First-principles data

According to DFT (r2SCAN), rhombohedral SrAsH [R3m] has a volume of 22.4 Å³/atom.

At the DFT (r2SCAN) level, ZnTiN2 [P-4m2] shows a volume of 11.9 Å³/atom.

According to DFT (PBEsol), hexagonal PbNbS2 [P-6m2] has a volume of 21.3 Å³/atom.

At the DFT (r2SCAN) level, orthorhombic lithium thiocyanate (LiSCN) [Pmn2_1] shows a volume of 15.2 Å³/atom.

Experiment gives Rb2AgNbS4 (Fddd) a volume of 29.60 Å³/atom (diffraction). According to r2SCAN+rVV10, orthorhombic Rb2AgNbS4 [Fddd] has a volume of 28.9 Å³/atom.

According to r2SCAN+rVV10, orthorhombic bismuth selenochloride (BiSeCl) [Pnma] has a volume of 30.7 Å³/atom.

At the DFT (r2SCAN) level, tetragonal SrPd2Be2 [I4/mmm] shows a volume of 17.1 Å³/atom.

According to DFT (r2SCAN), orthorhombic ordered Ba0.25Sr0.75Cu2O4 [Cmmm] has a volume of 14.4 Å³/atom.

At the DFT (PBEsol) level, LiCuSb [F-43m] shows a volume of 17.7 Å³/atom.

According to r2SCAN+rVV10, hexagonal KZnBi [P6_3/mmc] has a volume of 32.6 Å³/atom.

In experiments on Zr2Fe12P7 (P-6), the volume is 12.00 Å³/atom (diffraction). At the DFT (r2SCAN) level, hexagonal Zr2Fe12P7 [P-6] shows a volume of 11.7 Å³/atom.

According to DFT (PBEsol), hexagonal YPt3H [P6_3/mmc] has a volume of 14.3 Å³/atom.

According to DFT (r2SCAN), tetragonal LiPt2Zn [I4/mmm] has a volume of 13.7 Å³/atom.

At the DFT (PBEsol) level, tetragonal Co3Cu2Be2Al2 [I4/mmm] shows a volume of 10.3 Å³/atom.

At the r2SCAN+rVV10 level, orthorhombic KTaWO6 [Ima2] shows a volume of 15.5 Å³/atom.

At the DFT (r2SCAN) level, rhombohedral Hg2SnCl6 [R3m] shows a volume of 30.8 Å³/atom.